formula & space group & case & functional & remark & ionization potential [eV] & lab value \\
\hline
Al$_{4}$Ga$_{2}$Se$_{3}$S$_{3}$ & - & 2D sheet & r²SCAN & doubtful & 6.26 & - \\
BaAgAs (11-20) & P6$_{3}$/mmc & d$_{slab}$ = 4.6 Å & r²SCAN & - & 3.44 & - \\
zinc-blende InSb & F-43m & (110) surface, 11.5 Å film & HSE06+D3(BJ) & - & 4.88 & ionisation energy 4.77 eV (single crystal, (110) face, photoelectric threshold) \\
ZrSnS4 & P2/m & sheet, 1 layer & rev-vdW-DF2 & - & 6.68 & - \\
LiCoO2 & P63mc & (11-20) surface, 7.1 Å film & revTPSS & - & 4.45 & - \\
Ge3SSeTe & Cm & (010) surface, 4.0 Å film & HSE06@PBE & - & 5.39 & - \\
MnZnCl4 & - & sheet & LDA & - & 6.19 & - \\
InSb$_{2}$Se$_{4}$Br & - & 2D sheet & r²SCAN & - & 5.80 & - \\
Hg$_{2}$ZnTeS$_{2}$ (100) & Imm2 & d$_{slab}$ = 8.6 Å & PBE & - & 5.56 & - \\
RuTeSe (010) & Pmn2$_{1}$ & d$_{slab}$ = 18.5 Å & PBEsol & - & 4.63 & - \\
SiS$_{2}$ (silicon disulfide) & - & film, in (110) orientation,, ~10 Å thick & PBE & - & 6.75 & - \\
wurtzite cadmium(II) oxide (11-20) & - & d$_{slab}$ = 7.3 Å & HSEsol & - & 6.90 & - \\
beta-silicon nitride (0001) & - & d$_{slab}$ = 5.9 Å & PBE & - & 6.16 & - \\
In2Te5 & Cmc21 & sheet, 2 layers & PBE+D3(BJ) & - & 4.94 & - \\
3R-gallium(II) selenide & - & 2D sheet, thickness of 4 layers & rev-vdW-DF2 & doubtful & 5.47 & GaSe (phase not stated): ionisation energy 5.4 eV \\
Ta$_{2}$O$_{5}$ (tantala) & Cmmm & (010) facet, d$_{slab}$ = 6.5 Å & PBE & - & 5.54 & - \\
rock-salt silver(I) chloride (001) & - & d$_{slab}$ = 16.3 Å & PBEsol & - & 5.36 & AgCl (Fm-3m): ionisation energy 6 eV (photoemission threshold) \\
BaTe (barium telluride) & - & film, in (110) orientation,, roughly 10 Å in thickness, outermost Ba sites occupied by Sr & PBE0@PBE & - & 5.22 & - \\
B$_{2}$NP (11-20) & P3m1 & d$_{slab}$ = 8.7 Å & PBE & - & 4.73 & - \\
InGaSe2 & Cm & sheet, 3 layers & LDA & - & 5.40 & - \\
InSbSe$_{3}$ & R3m & 2D sheet, 1L & r2SCAN+D4 & doubtful & 5.47 & - \\
BiSb$_{3}$Se$_{3}$Te$_{3}$ & Cm & 2D sheet, thickness of 2 layers & PBE+D3(BJ) & doubtful & 5.27 & - \\
Ga$_{2}$AlPAs$_{2}$ (11-20) & P3m1 & d$_{slab}$ = 4.0 Å & PBE & - & 5.47 & - \\
ordered In$_{0.2}$Ga$_{0.4}$Al$_{0.4}$As (010) & Cm & d$_{slab}$ = 4.1 Å & PBE & - & 5.37 & - \\
Ga$_{3}$PAs$_{2}$ (10-10) & P6$_{3}$mc & d$_{slab}$ = 3.4 Å & PBE & - & 5.28 & - \\
ordered In$_{0.5}$Ga$_{0.5}$P (100) & Pmn2$_{1}$ & d$_{slab}$ = 4.0 Å & PBEsol & - & 5.70 & - \\
CdZnTe2 & - & (11-20) film, about 9 Å thick ({110} on the underlying cubic axes), with S for the outermost Te & HSE06@PBE & - & 5.88 & - \\
GaAl$_{2}$As$_{3}$ (11-20) & P3m1 & d$_{slab}$ = 6.0 Å & HSE06@PBE & - & 5.63 & - \\
β-tin(IV) nitride (0001) & - & d$_{slab}$ = 8.6 Å & HSE06 & - & 6.41 & Sn3N4 (Fd-3m): ionisation energy 5.9 eV (film) \\
AgBP$_{2}$S$_{6}$ & C2 & 2D sheet, thickness of 2 layers & HSE06@PBE & - & 6.41 & - \\
ordered MoS$_{0.5}$Se$_{1.5}$ & Pmn2$_{1}$ & 2D sheet, 1L & rev-vdW-DF2 & doubtful & 5.83 & - \\
SnS$_{2}$ (tin(IV) sulfide) & Fd-3m & (001) facet, d$_{slab}$ = 7.9 Å & PBE & - & 6.00 & SnS2 (2H polytype, hexagonal layered, P-3m1): ionisation energy 6.44 eV (single crystal, (001) face, 300 K, XPS valence band and secondary electron cut-off) \\